Q: What does DFT (LDA) give for K2CuGa3Se6 (space group C2/c)?
A: The energy of formation is -0.79 eV per atom.

Experimentally, CsSmCdSe3 (Cmcm) has a = 4.3, b = 15.779, c = 11.201 Å (153 K, diffraction, on the paper's own axes).
Q: What does r²SCAN+rVV10 give for CsSmCdSe₃ (space group Cmcm)?
A: The lattice constant a is 4.306 Å, the lattice constant b is 15.795 Å and the lattice constant c is 11.225 Å.